DFT results

- Al3As2Sb [I-4m2]: HSEsol calculated min. direct gap 1.811 eV
- ordered Sn0.75Ge0.25O2 [C2/m], +1.5% biaxial strain in the (010) plane: PET-OMat-S (machine-learned potential) strain-induced change in total energy 4.361 meV per atom, half-trace of the in-plane stress tensor (compression negative) 3.769 GPa
- Hf2N2S [P-3m1]: LDA (remark: doubtful: it includes the strain energy of another functional's geometry) E − E(P63/mmc) 18.42 meV per atom
- VNb3C2N2 [Cm], -1% uniaxial strain along [001]: PBEsol unit cell dimension a 7.563 angstrom, length of lattice vector b 2.947 angstrom, c-axis length 7.506 angstrom, theoretical density 7.613 g/cm^3, nearest-neighbor distance averaged over all atoms 2.138 angstrom, minimum first-shell distance around C 2.106 angstrom
- ordered Sc0.375Ga0.25Al0.375N [P3m1]: PET-MAD-S 1.6 (machine-learned potential) Voigt–Reuss–Hill shear modulus 72.64 GPa, Young's modulus E in the Hill approximation 191.1 GPa, elastic constant C11 290.2 GPa, elastic constant C12 112.4 GPa, elastic constant C13 118.0 GPa, elastic constant C33 277.6 GPa
- WTiLi2O6 [R3]: PBE (remark: doubtful) effective mass of electrons 1.43 m_0
- In4SSe5, sheet: PBEsol ionization energy 6.16 eV
- layered NiLiO2 [R-3m], on the lattice of LiMoO2: PBEsol magnetic moment 0.25 μB per atom
- Mg6ZnS7 [R-3m], -0.75% biaxial strain in the (0001) plane: PET-OMat-S+D3(BJ) (machine-learned potential) strain-induced change in total energy 1.047 meV per atom, half-trace of the in-plane stress tensor (compression negative) -1.341 GPa
- BaSc2TiO6 [R32]: PBE calculated min. direct gap 2.228 eV
- InCuO3 [R3m], -2.4% uniaxial strain along [0001], other dimensions held: PBEsol nearest-neighbor distance averaged over all atoms 1.919 angstrom, minimum first-shell distance around In 2.139 angstrom, maximum first-shell In–neighbour separation r_max 2.207 angstrom
- MoS2, sheet, +1% uniaxial strain in its plane, at right angles to a shortest lattice vector: REBO (force field) lowest optical-branch frequency at the BZ center (negative for an imaginary mode) 282.1 cm^-1
- AlIn2P3 [P3m1]: PBEsol atomic volume 23.7 Å³ per atom
- alpha-Zn3P2: rSCAN calculated min. direct gap 0.640 eV [observed: band gap 1.5 eV]
- WMo [Cmmm], -1% biaxial strain in the (010) plane: PW91 DOS near EF (about ±0.2 eV) 0.539 states/eV per atom, mean Fermi velocity ⟨vF⟩ 7.547 10⁵ m/s
- VTi6SiC4 [P-6m2]: WC (remark: doubtful: the run may have ended in a false, metastable or unconverged electronic or spin state) magnetic moment 0.00 μB per atom
- Cr4AlCuS8 [F-43m], +2% biaxial strain in the (111) plane, other dimensions held: PBE largest atomic spin magnetic moment 3.039 μB [observed: unstrained Cr4AlCuS8 (F-43m): ordered moment 2.2 μB (for Cr, 2 K, powder neutron diffraction)]
- GeSi2O6 [C2], -0.8% biaxial strain in the (100) plane: PET-OMAD-S (machine-learned potential) strain-induced change in total energy 0.422 meV per atom, half-trace of the in-plane stress tensor (compression negative) -0.638 GPa
- AlGa2As3 [I-4m2], +2% biaxial strain in the (001) plane: PBEsol+D3(BJ) atomic volume 22.8 Å³ per atom
- Al4O5 [Cmcm], on the lattice of Fe4O5: PBE calculated min. direct gap 0.754 eV
- SnSb2O6 [R3], R3 order with 80% unlike pairs: r2SCAN atomic volume 14.9 Å³ per atom
- WTeO6 [R-3]: PBE atomic volume 12.8 Å³ per atom
- CoFe [Pm-3m]: LDA DOS near EF (about ±0.2 eV) 0.862 states/eV per atom, mean Fermi velocity ⟨vF⟩ 3.016 10⁵ m/s, spin polarisation near the Fermi level -68.79 %, largest atomic spin magnetic moment 2.599 μB [observed: ordered moment 2.8 μB (for Fe, ordered alloy, approximate, neutron diffraction and magnetization)]
- PbSiGe2 [P3m1], -0.75% uniaxial strain along [11-20]: PBEsol mean transverse normal strain 0.180 %